ordered Ge$_{2.5}$Si$_{2.5}$C$_{2}$ in R3m | r2SCAN meta-GGA | E$_{f}$: 0.5 eV atom⁻¹
Li$_{2}$HCl in R$\bar{3}$m, (0001) in-plane biaxial strain of +1% | DFT (PBEsol) (remark: without LO-TO splitting) | highest optical phonon frequency at Γ: 744 1/cm
Pd5Pt4 in C2/m | PET-OMAD-S (machine-learned potential) | incompressibility: 235 GPa
CdV$_{2}$O$_{6}$ in P$\bar{3}$1m | CHGNet 0.3.0 (machine-learned potential) (remark: without LO-TO splitting) | highest optical phonon frequency at Γ: 661 1/cm
CrCo$_{4}$Ga$_{3}$ in P4/mmm, under an applied pressure of 16 GPa | HSE06 hybrid DFT | net spin moment: 0.6 μ_B/atom; vs measured: CoCr0.25Ga0.75 (alloy) at ambient pressure: saturation moment per atom = 0.35 μB (0 K, quenched, bulk magnetic measurements)
Ta$_{2}$Mn$_{3}$Au in P6$_{3}$/mmc | MACE-MPA-0 (machine-learned potential) (remark: without LO-TO splitting) | highest optical phonon frequency at Γ: 268 1/cm
Ti$_{2}$Co$_{4}$InAl in P4/mmm | MACE-MPA-0 (machine-learned potential) | volume per atom: 13 Å^3/atom
MgVI$_{4}$ in P2/m | vdW-DF-cx (remark: doubtful) | electron effective mass: 1.11 m_0
L12 PtNi$_{3}$, (111) in-plane biaxial strain of +1% | PBEsol+SOC | net spin moment: 0.6 μ_B/atom; vs measured: unstrained PtNi3 (Cu3Au type (L1_2), ordered, Pm-3m): saturation moment per atom = 0.38 μB (annealed, ordered; extrapolated to 0 K)
Zr$_{2}$Sn in P6$_{3}$/mmc | HSE06 hybrid DFT | average DOS within approximately ±0.2 eV of the Fermi level: 0.234 states/eV per atom | G$_{Hill}$: 65.19 GPa | VRH-averaged elastic modulus E: 164.8 GPa | C$_{11}$: 214.8 GPa | C$_{12}$: 88.15 GPa | C$_{13}$: 50.72 GPa
TiCoGeSi in Pmn2$_{1}$ | r2SCAN meta-GGA | E$_{f}$: -0.3 eV atom⁻¹
Cs$_{2}$SnBrI$_{3}$ in I4mm | rSCAN | theoretical min. direct gap: 1.142 eV
AuIn in Pnma, +3.6% strain along the [100] axis, no transverse cell relaxation | MACE-MPA-0 (machine-learned potential) | strain energy: 6.238 meV atom⁻¹ | σ (uniaxial, tension positive): 2.390 GPa
SrCu$_{2}$O$_{3}$ in Pmmn, under an applied pressure of 5 GPa | DFT (PBEsol) | longest Sr–neighbour distance in the first coordination sphere: 2.572 Å | ΔV/V: -5.080 %
PbPtO4 in I41md | B3PW91 | theoretical electronic band gap: 2.2 eV
TiCo$_{6}$Ge$_{6}$ in P6/mmm, -0.75% [0001] uniaxial strain | vdW-DF | average DOS within approximately ±0.4 eV of the Fermi level: 0.911 states/eV per atom | strain energy: 0.467 meV atom⁻¹ | σ (uniaxial, tension positive): -1.813 GPa
Fr$_{2}$SnH$_{6}$ in P$\bar{3}$m1 | DFT (PBEsol) (remark: without LO-TO splitting) | highest optical phonon frequency at Γ: 1516 1/cm
PbFBr, two-dimensional crystal, lattice fixed to that of PbFI | DFT (PBEsol) | directional harmonic mean hole mass ⟨1/m$_{h}$*⟩⁻¹: 0.938 m_0
MgCdCu$_{3}$Sn in P6$_{3}$mc | WC | volume per atom: 16 Å^3/atom
Ag2HgSnSTe3 in Cm | r2SCAN meta-GGA | shortest S nearest-neighbour distance: 2.444 Å | longest S–neighbour distance in the first coordination sphere: 2.785 Å
Ba$_{2}$BiTaO$_{6}$ in C2/m, +2% [100] uniaxial strain | rev-vdW-DF2 | theoretical min. direct gap: 2.677 eV; vs measured: Ba2BiTaO6 (R-3): band gap = 3.2 eV (film, 40 nm, optical absorption)
Co3AlNi4 in P2/m | EAM (force field) | volume per atom: 12 Å^3/atom
LiCdSeH in R$\bar{3}$m | DFT (PBEsol) | volume per atom: 18 Å^3/atom
ordered Ge$_{1.5}$Si$_{1.5}$N$_{4}$ in C2 | HSE06 hybrid DFT | theoretical electronic band gap: 4.7 eV